Q: What does PBE give for MAX-phase Ti2CGa?
A: The volume is 13.8 Å³ per atom.

Experimentally, unstrained Rb (bcc, Im-3m) has a density of 1.52 g/cm³.
Task: estimate the PBEsol result for elemental rubidium (space group Im-3m) (-0.8% isotropic strain within the (001) plane) (remark: doubtful: the k-mesh, or the interpolation on it, may be too coarse).
Answer: density 1.634 g/cm³, mean distance to the nearest neighbour 4.833 Å, shortest distance from Rb to its first shell of neighbours 4.833 Å, longest distance from Rb to its first shell of neighbours 4.833 Å and strain normal to the (001) plane 2.017 %

Q: What does PBE+D3 give for lithium indate (space group I41/amd) (+1% isotropic strain within the (001) plane)?
A: The volume is 11.2 Å³ per atom.

Q: What does PET-OMAD-S (machine-learned potential) give for Nb3VFe4Sb4 (niobium vanadium iron antimonide) (space group P-43m)?
A: The transverse speed of sound in a polycrystal is 2.755 km/s and the elastic Debye temperature is 360.0 K.

Experimentally, Li (Fm-3m) has a volume of 21.35 Å³/atom (diffraction).
Task: estimate the optB86b-vdW result for face-centered cubic metallic lithium.
Answer: volume 20.6 Å³ per atom

Q: What does PBEsol give for Sr2SO (space group P4/mmm) (remark: doubtful: the cell and its end members may not have kept one structure)?
A: The energy of mixing from SrO and SrS in the Fm-3m structure is 238.3 meV/atom.

Q: What does PBEsol give for ordered LiBr0.75Cl0.25 (space group Pm-3m)?
A: The density is 3.317 g/cm³, the mean distance to the nearest neighbour is 2.666 Å, the lattice constant a is 5.333 Å, the mean distance from Cl to its 6 nearest neighbours is 2.666 Å and the mean distance from Br to its 6 nearest neighbours is 2.666 Å.

When LiAlSi (F-43m) at ambient pressure is measured, the volume is 17.38 Å³/atom (diffraction).
Q: What does rSCAN give for half-Heusler LiAlSi (under 10 GPa)?
A: The volume is 15.3 Å³ per atom.

Q: What does PBEsol give for ordered Mg0.5Cd0.5S (space group P3m1) (in the MgCdSe2 lattice)?
A: The mean distance to the nearest neighbour is 2.591 Å and the mean distance from the S site to its 4 nearest neighbours is 2.605 Å.

Q: What does PET-OMAD-S (machine-learned potential) give for Sc4Ag3Rh intermetallic (space group Im-3m)?
A: The bulk modulus is 99 GPa.

Q: What does PET-OMAD-S (machine-learned potential) give for Cr3Si (space group Pm-3n) (remark: without LO-TO splitting)?
A: The highest zone-center phonon is 419 cm⁻¹.

Q: What does PBEsol give for AlBP2 (space group R3m)?
A: The elastic constant C33 is 283.4 GPa, the elastic constant C44 is 61.06 GPa, the Poisson's ratio (Hill average) is 0.227, the Vickers hardness (empirical estimate) is 10.91 GPa, the longitudinal speed of sound in a polycrystal is 8.834 km/s and the transverse speed of sound in a polycrystal is 5.253 km/s.